Within r2SCAN meta-GGA, NaAsSe2 in P2/c is found to have a mean atomic volume of 24 Å^3/atom. In the lab, NaAsSe2 (Pc) shows a volume of 25.47 Å³/atom (100 K, diffraction).

Rb3V5O14 in P31m was studied in r2SCAN+rVV10, where its min. optical phonon freq. equals 59 1/cm, its maximum phonon frequency ω_max at Γ (with NAC) equals 1054 1/cm and its Rb vibrational wavenumber (in phase with its own images) equals 91 1/cm.

MgGa2ZrN4 in R3m was studied in r2SCAN+rVV10, where its elastic shear modulus equals 88.9 GPa and its Young's modulus of elasticity equals 230 GPa.

Within HSE06 hybrid DFT, RbNaSc2O4 in P2/m is found to have a theoretical band gap E_g of 5.2 eV.

Within a learned potential, which relaxed it where DFT didn't, LuTc3B2 in P6/mmm is found to have a volume from machine-learning force field relaxation without DFT refinement of 13.35 Å^3/atom, a MLFF formation energy at the MLFF-optimized geometry of -0.263 eV atom⁻¹ and an energy above hull after MLIP-only relaxation of 178 meV per atom.

Ca2CuN2 in I4/mmm was studied in r2SCAN meta-GGA, where its E_form equals -0.7 eV atom⁻¹.

Within r2SCAN+rVV10, Rb2LiScCl6 in Fm-3m is found to have a ρ of 2.89 g/cm^3, an energy relative to the most stable decomposition products of -18 meV per atom and an energy of cohesion of 3.96 eV atom⁻¹.

Within a learned potential, harmonic, on a structure that the potential relaxed and DFT didn't, AgBe2AlS4 in R3m is found to have a MLIP-predicted lowest ω_opt(Γ) (< 0 if imaginary) of 25 1/cm, a highest Γ-point phonon frequency without LO-TO splitting (machine-learning potential) of 614 1/cm, a lowest phonon frequency at cell-doubling wavevectors from a machine-learning potential (negative if imaginary) of 14 1/cm, a largest imaginary phonon frequency from a machine-learning potential (given as negative, 0 if none) of 0 1/cm, a highest phonon frequency from a machine-learned interatomic potential of 657 1/cm and an average phonon frequency from a machine-learning interatomic potential of 317 1/cm.